Relaxed structures from a DFT study of Ga on Mo's site in MoTe2 (P63/mmc)

They can include metastable forms and reference structures, such as a clean host or a free molecule. Learned potentials proposed many of the starting structures, and made any amorphous part.

A periodic cell (GaMo17Te36, atomic moments summing to 0.9 μB), relaxed in DD-RSH-CAM with forces of up to 0.11 eV/Å left:
54
Lattice="10.6266 0 0 5.3133 9.2029 0 0 0 14.1809" pbc="T T T"
Te 1.843 0.866 1.719
Te 5.3 0.986 1.661
Te 10.529 4.247 1.708
Te 8.897 7.187 1.699
Te 12.358 7.175 1.672
Te 3.518 4.079 1.84
Te 7.075 4.092 1.759
Te 5.314 7.133 1.755
Te 8.939 1.064 2.127
Mo 3.648 1.922 3.545
Mo 6.873 2.058 3.544
Ga 11.558 2.6 3.546
Mo 5.355 5.13 3.545
Mo 8.788 5.253 3.545
Mo 12.339 5.265 3.545
Mo 7.164 8.043 3.544
Mo 14.09 7.983 3.546
Mo 10.651 8.205 3.545
Te 8.937 1.065 4.964
Te 3.518 4.079 5.25
Te 7.076 4.092 5.33
Te 5.314 7.132 5.336
Te 1.845 0.863 5.369
Te 5.3 0.985 5.428
Te 10.53 4.245 5.383
Te 8.897 7.186 5.39
Te 12.359 7.174 5.419
Te 3.536 2.045 8.86
Te 7.085 2.041 8.861
Te 10.62 2.042 8.859
Te 5.305 5.107 8.857
Te 8.847 5.109 8.865
Te 12.394 5.108 8.858
Te 7.075 8.175 8.864
Te 10.623 8.18 8.869
Te 14.167 8.183 8.858
Mo 1.769 1.025 10.634
Mo 5.314 1.03 10.636
Mo 8.858 1.025 10.635
Mo 3.541 4.091 10.635
Mo 7.08 4.089 10.635
Mo 10.627 4.091 10.635
Mo 5.309 7.155 10.634
Mo 8.853 7.158 10.635
Mo 12.403 7.157 10.634
Te 3.535 2.044 12.411
Te 7.086 2.04 12.411
Te 10.62 2.041 12.41
Te 5.306 5.107 12.412
Te 8.847 5.108 12.405
Te 12.395 5.108 12.409
Te 7.077 8.175 12.405
Te 10.625 8.177 12.4
Te 14.166 8.182 12.409
